Simulation summary

We ran DFT (PBE) on NbWMo$_{2}$ (Fm$\bar{3}$m) and found that its density of states within about 0.2 eV of the Fermi level is 0.498 states/eV per atom and its mean Fermi velocity is 6.909 10⁵ m/s. We ran HSE06@PBE on defect chalcopyrite CdAl$_{2}$Se$_{4}$ and found that its calculated band gap is 2.99 eV. In the lab, it shows a band gap of 3.08 eV (13 K, optical energy gap). When KNO3 (R3m) (at 8 GPa) is calculated with DFT (PBEsol) (remark: doubtful), the lattice thermal conductivity along the c axis at 300 K is 1.695 W/(m K). When KNO3 (orthorhombic, Pnma) at ambient pressure is measured, the thermal conductivity is 2.1 W/(m K) (polycrystal, 298 K). We ran vdW-DF-C09 on CsBiSe$_{2}$ (R$\bar{3}$m) (on the lattice of TlBiSe2) and found that its calculated band gap is 0.81 eV. We ran DFT (PBEsol) on LiCu2Si (Fm-3m) and found that its density of states within about 0.2 eV of the Fermi level is 0.222 states/eV per atom, its mean Fermi velocity is 10.70 10⁵ m/s, its shear modulus (Hill average) is 61.81 GPa, its Young's modulus (Hill average) is 157.9 GPa, its elastic constant C11 is 154.2 GPa and its elastic constant C12 is 99.93 GPa. When AlBN$_{2}$ (P$\bar{4}$m2) (+2% biaxial strain in the (110) plane) is calculated with GW (G₀W₀@PBEsol), the calculated smallest direct gap is 4.510 eV. When Al$_{3}$PAs$_{2}$ (I$\bar{4}$m2) is calculated with DFT (PBEsol), the energy of formation is -0.47 eV/atom. We ran DFT (PBE) on half-Heusler ZrNiGe (F$\bar{4}$3m) and found that its hole mass (harmonic mean over directions) is 0.584 m_e, its shear modulus (Hill average) is 79.13 GPa, its Young's modulus (Hill average) is 199.3 GPa, its elastic constant C11 is 242.4 GPa and its elastic constant C12 is 85.79 GPa. When CaGaGeH (P3m1) is calculated with DFT (LDA), the volume is 16.4 Å³/atom. In experiments on it, the volume is 17.90 Å³/atom (diffraction). We ran DFT (PBEsol) on Lu$_{2}$InN$_{3}$ (P$\bar{3}$m1) and found that its bulk modulus is 183 GPa. When PtAu (R$\bar{3}$m) is calculated with EAM (force field), the lowest optical phonon at the zone centre (negative if imaginary) is 57.87 cm⁻¹. When ScGaN$_{2}$ (R$\bar{3}$m) (on the lattice of ScInN2) is calculated with DFT (PBEsol), the mean distance to the nearest neighbour is 2.269 Å and the mean distance from the Ga site to its 6 nearest neighbours is 2.259 Å. We ran DFT (PBE) on CaAl2Si2-type BaMg$_{2}$As$_{2}$ (remark: doubtful: the cell isn't fully relaxed) and found that its volume is 27.5 Å³/atom. When HgZn$_{2}$SeTe$_{2}$ (I$\bar{4}$m2) is calculated with PET-OMat-S+D3(BJ) (machine-learned potential), the elastic constant C44 is 27.63 GPa, the Poisson's ratio (Hill average) is 0.323, the longitudinal speed of sound in a polycrystal is 3.402 km/s, the transverse speed of sound in a polycrystal is 1.741 km/s and the elastic Debye temperature is 190.3 K. When BN (P$\bar{6}$m2) (at 6 GPa) is calculated with PBE0, the calculated smallest direct gap is 6.399 eV. Experiment gives BN (hexagonal layered, P63/mmc) a smallest direct gap of 6.36 eV (film, 300 K, photocurrent excitation spectroscopy). We ran DFT (PBEsol) on TaWSi (P3m1) and found that its resistivity times mean free path, ρλ (in the basal plane) is 11.97 10⁻¹⁶ Ω m² and its resistivity times mean free path, ρλ (along c) is 8.910 10⁻¹⁶ Ω m².